Simulation summary

Within TASK, Cd2HgZnTe4 (P3m1, no. 156) is found to have a mean electron mass of 0.10 electron masses. CaYRh2 (P4/mmm, no. 123) was studied in OFR2, where its volume equals 19.5 Å³ per atom. Within PET-OMat-S (machine-learned potential), Mg2ZnCd3Se6 (P1, no. 1) is found to have a transverse speed of sound in a polycrystal of 1.914 km/s and an elastic Debye temperature of 211.2 K. Within M06-2X, RbH (R3m, no. 160) is found to have a calculated band gap of 5.67 eV. In the lab, RbH (Fm-3m) shows an optical gap of 4.91 eV (at an unstated temperature, by optical transmission). Within HSE06+D3, LiYCl4 (C2/m, no. 12) (uniaxially strained by -1% along [010]) is found to have a lowest optical phonon at the zone centre (negative if imaginary) of 70.19 cm⁻¹. Within PET-OMat-S (machine-learned potential), NbV5Sn2 (P-4m2, no. 115) is found to have an energy of formation of -0.06 eV per atom. Within DFT-r2SCAN, NbMoB2 (Amm2, no. 38) is found to have an electron-phonon coupling constant λ of 0.546 and an electrons' mean free path at 300 K of 7.162 nm. Within DFT-r2SCAN, ScZnRhO4 (Imma, no. 74) (+0.75% (100) biaxial strain) is found to have a lattice constant a of 6.085 Å, a lattice constant b of 6.202 Å, a lattice constant c of 8.469 Å, a density of 5.761 g/cm³, a mean distance to the nearest neighbour of 2.008 Å and a shortest distance from Rh to its first shell of neighbours of 2.073 Å. Within r²SCAN+D3(BJ), PtSeSO8 (Cm) is found to have a lowest optical phonon at the zone centre (negative if imaginary) of 72.66 cm⁻¹. In2Ga4AsP3Sb2 (C2, no. 5) was studied in DFT-PBEsol, where its elastic Debye temperature equals 287.6 K. TiCl3 (R-3, no. 148) (pressurized to 3 GPa) was studied in PBEsol+SOC, where its net moment equals 0.25 μB per atom. RhBiSe (P213) (on the lattice of RhSbSe) was studied in DFT-r2SCAN (remark: without LO-TO splitting), where its top optical phonon equals 245 cm⁻¹. Within PET-OMAD-S (machine-learned potential), WZ AlAs is found to have a bulk modulus of 70 GPa. Experiment gives AlAs (F-43m) a bulk modulus of 75.3 GPa. Sc2Se2Te (Immm, no. 71) was studied in DFT (LDA) (remark: without LO-TO splitting), where its top optical phonon equals 259 cm⁻¹. Sn3C2Ge (Imm2, no. 44) was studied in MS1 (remark: doubtful: it includes the strain energy of another functional's geometry), where its energy of formation equals 0.73 eV per atom. LaY2Ga (P4/mmm, no. 123) was studied in DFT-PBEsol, where its bulk modulus equals 43 GPa.